Computed values

DFT-r2SCAN predicts that the HfZnSi(011) surface [Pnma] has a surface energy of 1.62 J/m². DFT-r2SCAN gives beta-Ga2O3 [C2/m] a mean atomic volume of 10.6 Å³ per atom. When it is measured, the volume is 10.44 Å³/atom (273 K, diffraction). r2SCAN+U predicts that Ba7CuFe8As16O44 [Pm] has a bulk modulus of 64 GPa. r2SCAN+U gives Li3NiFeSc3O8 [R-3m] a magnetic moment of 0.12 μB/atom.